Cd$_4$Zn$_2$SeTe$_5$ [P1], Ga$_{\mathrm{Cd}}$ (site 3 of 4), substitution level 1/8 by HSE → calculated electronic gap between occupied and empty levels 0.000 eV
MgRh$_2$Pt [P4/mmm] by HISS → electronic density of states near the Fermi level (within about 0.4 eV) 0.424 states/eV per atom
SrCo2Ga2 [I4/mmm], (100) surface, 8.3 Å film by mBEEF → work function 3.70 eV
Y$_5$Cu$_4$Ga [P4/mmm] by r²SCAN+D3(BJ) (remark: doubtful: it includes the strain energy of another functional's geometry) → formation energy from the elements -0.32 eV/atom
LiMnO2 [Fddd], Mg substituting for Li, 1 in 8 by TM → total spin moment per cell 1 μB, highest spin moment of any atom 4.302 μB
Mg$_{14}$NiSn [Amm2], neutral V$_{\mathrm{Mg}}$ (site 2 of 7), relative to the pure elements, supercell of 32 atoms by HSE (remark: doubtful: it includes the strain energy of another functional's geometry) → formation energy 0.76 eV
NbZnGa(100) [P4/nmm], 7.3 Å thick layer by GGA-PBEsol → electronic density of states near the Fermi level (within about 0.2 eV) 0.650 states/eV per atom
Mn$_8$Ga$_3$Ge [Amm2] by r²SCAN → spin polarization around the Fermi energy -40.47 %, highest spin moment of any atom 3.925 μB, energy of mixing ΔE$_{mix}$ (reference states: Mn$_2$Ge and Mn$_2$Ga, both in space group I4/mmm) 6.695 meV/atom
Mn$_2$NiGe [P4/mmm], neutral H$_{\mathrm{i}}$, 32-atom supercell by r²SCAN → electronic density of states near the Fermi level (within about 0.4 eV) 0.615 states/eV per atom, spin polarization around the Fermi energy -21.46 %, total spin moment per cell 61.67 μB, highest spin moment of any atom 3.770 μB
CsPdF$_6$ [R-3m], Ir$_{\mathrm{Pd}}$, substitution level 1/8 by r²SCAN → a-axis length 7.954 Å, lattice parameter c 7.918 Å, average of the 6 shortest interatomic distances from the doping site 1.850 Å, volumetric strain based on volume per atom 0.948 %
NbW$_4$Mo(010) [Amm2], 4.7 Å thick layer by GGA-PBEsol → surface energy 3.82 J m-2
RbSbS2 [P-1], Pb substituting for Sb (site 2 of 2), 12.5% Pb by GGA-PBEsol → calculated largest energy gap near the Fermi level 1.298 eV, calculated electronic gap between occupied and empty levels 0.146 eV
Nb2RhAu2 [Immm], (001) surface, 14.3 Å film by HISS+SOC → work function 5.03 eV
HfSn$_3$O$_8$ [Immm], neutral V$_{\mathrm{O}}$ (site 1 of 3), 24-atom supercell by HISS → calculated largest energy gap near the Fermi level 1.660 eV, calculated electronic gap between occupied and empty levels 1.660 eV
Pd6CuGa [P4/mmm], neutral C interstitial, 32-atom cell by HSE → electronic density of states near the Fermi level (within about 0.4 eV) 0.535 states/eV per atom
MgCdZnSe3 [P63mc], (10-10) surface, 10.8 Å film by MACE-MPA-0 (machine-learned potential) → surface energy 0.28 J m-2
Ca3AuAl3Ge2 [P31m], Zn substituting for Al, 1 in 9 by PET-MAD-S 1.6 (machine-learned potential) → substitution energy 0.09 eV
ordered Hf$_{0.75}$Zr$_{0.25}$C [Pm-3m], neutral V$_{\mathrm{C}}$ (next to 4 Hf and 2 Zr), 32-atom supercell by r²SCAN → average outward breathing displacement of the defect's nearest neighbours 0.080 Å, largest displacement of a host atom 0.088 Å
Nb$_2$SiSTe [P3m1] by r²SCAN → calculated E$_g$ 0.00 eV
MgLaCu$_2$ [P6$_3$/mmc] by HSE → electronic density of states near the Fermi level (within about 0.2 eV) 0.617 states/eV per atom
La$_2$AgSn$_2$(100) [P4/mbm], 7.6 Å thick layer by rMS-RPBEl → electronic density of states near the Fermi level (within about 0.2 eV) 0.730 states/eV per atom
HfSn$_2$S$_4$Se$_2$ [C2/m], sheet, 2-layer slab by optB86b-vdW → EA 5.69 eV
PtPdCu$_2$, (110) film, ca. 8 Å thick, outermost copper exchanged for silver by HSE → electronic density of states near the Fermi level (within about 0.2 eV) 0.543 states/eV per atom
stannite-type CuMn$_2$InSe$_4$, Ag$_{\mathrm{Mn}}$, substitution level 1/8 by r²SCAN → total spin moment per cell 4 μB, highest spin moment of any atom 4.372 μB
CsBeF$_3$ [P2$_1$2$_1$2$_1$] by GGA-PBEsol → mean atomic volume 18.5 Å³ per atom [experiment: CsBeF3 (Pnma): volume = 18.54 Å³/atom (diffraction)]
MoRu$_3$ [P6$_3$/mmc] by HSE → formation energy from the elements -0.07 eV/atom
WCo$_3$(100) [Pmmn], 6.1 Å thick layer by GGA-PBEsol → work function 5.12 eV
Ti$_2$AlC [R-3m], neutral N$_{\mathrm{i}}$, relative to the pure elements, supercell of 28 atoms by LDA (remark: doubtful: it includes the strain energy of another functional's geometry) → formation energy -1.93 eV
L12 Fe$_3$Pt by LDA → electronic density of states near the Fermi level (within about 0.4 eV) 1.581 states/eV per atom, spin polarization around the Fermi energy -1.30 %, highest spin moment of any atom 2.349 μB [experiment: ordered moment = 2.7 μB (Cu3Au type, for Fe, 4.2 K, atomically ordered)]
GeSi$_3$C$_3$Sn [P3m1], neutral V$_{\mathrm{Sn}}$ (site 1 of 2), 48-atom supercell by r²SCAN → average outward breathing displacement of the defect's nearest neighbours 0.128 Å, largest displacement of a host atom 0.531 Å
NiAs-type NbS [P63/mmc] by LDA → calculated E$_g$ 0.00 eV
RbKScSbTe$_4$ [P2/m] by HSE → formation energy from the elements -1.01 eV/atom